First-principles data

InGaN2 in P3m1 | PET-MAD-S 1.6 (machine-learned potential) | formation energy -0.32 eV/atom
trigonal MgCu₃O₄ in P3m1, no. 156 | DFT (LDA) | formation energy -1.23 eV/atom
Pb5In3 in P3m1 | PET-OMat-S (machine-learned potential) | formation energy 0.01 eV/atom
cubic Mo₃Ti in Pm3̄n, no. 223 | DFT (PBEsol) | formation energy 0.00 eV/atom
cubic KBi₂ in Fd3̄m, no. 227 | DFT (PBE) | formation energy -0.29 eV/atom
rhombohedral CsLiTaNbO₆ in R3m, no. 160 | SevenNet-l3i5+D3(BJ) (machine-learned potential) | formation energy -2.42 eV/atom
HfGe2SiO8 in Pmmm | DFT (LDA) (remark: doubtful: it includes the strain energy of another functional's geometry) | formation energy -2.68 eV/atom
PbMg2SeTe2 in Cm | DFT (r2SCAN) | formation energy -0.88 eV/atom
tetragonal W₃MoO₁₂ in P4/mmm, no. 123 | WC (remark: doubtful: it includes the strain energy of another functional's geometry) | formation energy -2.08 eV/atom
tetragonal Sr₂TiNbO₆ in P4/mmm, no. 123 | DFT (PBE) (remark: doubtful: it includes the strain energy of another functional's geometry) | formation energy -3.14 eV/atom
monoclinic SrHf₅ in P2/m, no. 10 | DFT (LDA) (remark: doubtful: it includes the strain energy of another functional's geometry) | formation energy 0.38 eV/atom
tetragonal SrCaHf₂O₆ in P4/mmm, no. 123 | DFT (r2SCAN) | formation energy -3.55 eV/atom
gamma-Si3N4 in Fd-3m | DFT (LDA) (remark: doubtful: it includes the strain energy of another functional's geometry) | formation energy -1.34 eV/atom; vs lab value: formation enthalpy = -776 kJ/mol (powder, oxide melt drop solution calorimetry)
tetragonal Na₂TaBiO₆ in P4/mmm, no. 123 | DFT (PBEsol) | formation energy -1.82 eV/atom
HfRuWN3 in I4mm | DFT (PBEsol) | formation energy -0.50 eV/atom
monoclinic YSc₅N₆ in C2/m, no. 12 | PET-OMat-S (machine-learned potential) | formation energy -1.91 eV/atom
GaTaO4 in P3121 | DFT (PBEsol) (remark: doubtful: it includes the strain energy of another functional's geometry) | formation energy -2.24 eV/atom
orthorhombic Cd₂SeTe in Amm2, no. 38 | MACE-MPA-0 (machine-learned potential) | formation energy -0.41 eV/atom
SnSrHf2O6 in P4/mmm | DFT (r2SCAN) | formation energy -3.18 eV/atom
hexagonal TaNbW₂Se₈ in P6̄m2, no. 187 | DFT (LDA) | formation energy -0.72 eV/atom
orthorhombic lanthanum pyrosilicate in Cmc2₁, no. 36 | SevenNet-l3i5 (machine-learned potential) | formation energy -3.02 eV/atom
Mn3InC in Pm-3m | MACE-MPA-0 (machine-learned potential) | formation energy -0.05 eV/atom
trigonal In₂AlPSb₂ in P3m1, no. 156 | PBEsol+D3(BJ) | formation energy -0.06 eV/atom
monoclinic HfVO₄ in P2₁, no. 4, spins ferromagnetic | DFT (PBEsol) | formation energy -2.97 eV/atom